Hf2PdAu3 [P4mm]
functional: DFT-r2SCAN
B<sub>0</sub>: 176 GPa

Cr<sub>2</sub>Ru [I4/mmm]
functional: DFT-r2SCAN
B<sub>0</sub>: 161 GPa

Cu(NH<sub>3</sub>)<sub>2</sub>(C<sub>2</sub>N<sub>3</sub>)<sub>2</sub> [P2<sub>1</sub>/c]
functional: r2SCAN+rVV10
B<sub>0</sub>: 18 GPa

SrSn3Se4 [Cmmm]
functional: DFT-r2SCAN
B<sub>0</sub>: 51 GPa

IrMnSi [Pnma]
functional: DFT-r2SCAN
B<sub>0</sub>: 181 GPa

GdO<sub>6</sub>SbTi [P312]
functional: DFT-r2SCAN
B<sub>0</sub>: 158 GPa

AsFeS [P2<sub>1</sub>/c]
functional: DFT-r2SCAN
B<sub>0</sub>: 152 GPa
expt.: bulk modulus 123 GPa (powder, synchrotron X-ray diffraction in a diamond anvil cell to 28.2 GPa)

ILaSe [R-3m]
functional: DFT-r2SCAN
B<sub>0</sub>: 14 GPa

Cu2CdSnTe2Se2 [Fmm2]
functional: r2SCAN+rVV10
B<sub>0</sub>: 57 GPa

Li<sub>5</sub>N<sub>3</sub>Ni<sub>3</sub> [P-62m]
functional: DFT-r2SCAN
B<sub>0</sub>: 83 GPa

orthorhombic CuGeO<sub>3</sub>
functional: r2SCAN+U+rVV10
B<sub>0</sub>: 66 GPa
expt.: bulk modulus 40 GPa (energy-dispersive synchrotron X-ray diffraction)

CaO<sub>6</sub>PbTi<sub>2</sub> [Amm2]
functional: DFT-PBEsol
B<sub>0</sub>: 84 GPa

Ga<sub>3</sub>Sc<sub>2</sub>Zn<sub>3</sub> [Pmmm]
functional: DFT-r2SCAN
B<sub>0</sub>: 89 GPa

PdTi<sub>2</sub>W [P4/mmm]
functional: DFT-r2SCAN
B<sub>0</sub>: 183 GPa

O<sub>9</sub>Sc<sub>2</sub>Se<sub>3</sub> [P6<sub>3</sub>/m]
functional: r2SCAN+rVV10
B<sub>0</sub>: 26 GPa

Ga<sub>3</sub>LaPd<sub>2</sub> [P6/mmm]
functional: DFT-PBEsol
B<sub>0</sub>: 117 GPa

AsSb<sub>3</sub>Sn<sub>2</sub>Zn<sub>2</sub> [C2]
functional: DFT-r2SCAN
B<sub>0</sub>: 51 GPa

MoO<sub>4</sub>Tm [C2/c]
functional: DFT-r2SCAN
B<sub>0</sub>: 175 GPa

CSb<sub>2</sub>Sc<sub>4</sub> [I4/mmm]
functional: DFT-PBEsol
B<sub>0</sub>: 86 GPa

CeO<sub>7</sub>Pa<sub>2</sub> [Immm]
functional: r2SCAN+rVV10
B<sub>0</sub>: 250 GPa

beta-N<sub>2</sub>SZr<sub>2</sub>
functional: r2SCAN+rVV10
B<sub>0</sub>: 175 GPa

Br<sub>6</sub>HfNi [R3]
functional: r2SCAN+U
B<sub>0</sub>: 12 GPa

Ba<sub>4</sub>S<sub>5</sub>Sn [I4]
functional: r2SCAN+rVV10
B<sub>0</sub>: 44 GPa

N<sub>3</sub>TaZn<sub>2</sub> [Cmc2<sub>1</sub>]
functional: DFT-r2SCAN
B<sub>0</sub>: 157 GPa